Simulation summary

| Formula | Space group | lab value | Functional | net magnetic moment μ [μ_B/atom] |
|---|---|---|---|---|
| SrBaB<sub>2</sub>O<sub>5</sub> | I4/mcm, No. 140 | - | r2SCAN | 0.0 |
| LaMn2Si2 | I4/mmm | net moment = 0.688 μB/atom (give or take 0.08, the ferromagnetic component of a canted order, at 3 K, by neutron diffraction, on a powder) | r2SCAN | 0.0 |